Computed values

Formula  Symmetry  System  Theory  Result  experimental value
antiperovskite Ca3SbN  -  -2% uniaxial strain along [110]  PBE  lowest zone-centre optic mode frequency (negative when imaginary) 102.8 1/cm  -
Pb2ZrTiO6  P4mm  -  LDA  lowest zone-centre optic mode frequency (negative when imaginary) -30.40 1/cm; ε∞ (isotropic average) 6.831; long-wavelength refractive index n∞ averaged over polarisation directions 2.614  PbZr0.5Ti0.5O3 (alloy, P4mm): refractive index = 2.54 (film, ellipsometry at 633 nm); PbZr0.5Ti0.5O3 (perovskite, P4mm): electronic permittivity = 5.64 (film, spectroscopic ellipsometry)